Task: estimate the rigid-ion Morse (force field) result for orthorhombic Sn$_3$SiO$_8$ (Immm).
Answer: volume per atom 11.1 Å³/atom

Q: What does PBEsol give for tetragonal K$_2$Na$_2$OI$_2$ (I4/mmm) (under 2 GPa pressure)?
A: The volume per atom is 27.7 Å³/atom.

Q: What does PBE give for perovskite-type RbNbO3 (Amm2) (-1.5% biaxial strain in the (001) plane)?
A: The volume per atom is 14.3 Å³/atom.
As measured, unstrained RbNbO3 (Amm2) has a volume of 13.63 Å³/atom (300 K, diffraction).

Task: estimate the LDA result for orthorhombic AlPS$_4$ (I222) (remark: doubtful: it relaxed to a cell whose proportions differ from the given one's by over 8%).
Answer: volume per atom 22.5 Å³/atom
Experimentally, AlPS4 (P222) has a volume of 23.99 Å³/atom (diffraction).